Formula & Space group & Functional & Average volume per atom [Å³ per atom] & experiment \\
\hline
potassium arsenite (KAsO$_{2}$) & Pbcm, No. 57 & r²SCAN & 18.0 & volume 18.03 Å³/atom (diffraction) \\
NaTaMoO$_{6}$ & R3, No. 146 & r²SCAN & 12.7 & - \\